Computed values

Q: What does r2SCAN give for lautite (CuAsS)?
A: The formation energy is -0.24 eV per atom.
As measured, it has a formation enthalpy of -64.3 kJ/mol (at 298 K, by electromotive force measurements).

Task: estimate the r²SCAN+rVV10 result for MnBa2Sb2 in Ibam.
Answer: volume 36.1 Å³ per atom

Task: estimate the r2SCAN result for Ga3Cu4Hf in P4/mmm.
Answer: density 9.50 g/cm³, cohesive energy 3.94 eV/atom and states at Fermi level 0.30 per eV per atom

Task: estimate the HSE06 result for eta-UO3.
Answer: computed band gap 3.77 eV
In the lab, UO3 (phase not stated) shows a band gap of 2.3 eV.

Task: estimate the r2SCAN result for MnLaAsSe in Pmmn.
Answer: density 5.71 g/cm³ and cohesive energy 4.63 eV/atom

Task: estimate the HSE06 result for TaTiAlO6 in Cm.
Answer: computed band gap 4.20 eV

Task: estimate the r²SCAN+rVV10 result for Cu5SbS4 in Cmc21.
Answer: density 5.41 g/cm³, energy above competing phases 76 meV/atom and cohesive energy 3.78 eV/atom

Task: estimate the r2SCAN result for Tc7U4Si6 in Im-3m.
Answer: density 10.88 g/cm³, energy above competing phases -78 meV/atom, cohesive energy 6.11 eV/atom and states at Fermi level 0.49 per eV per atom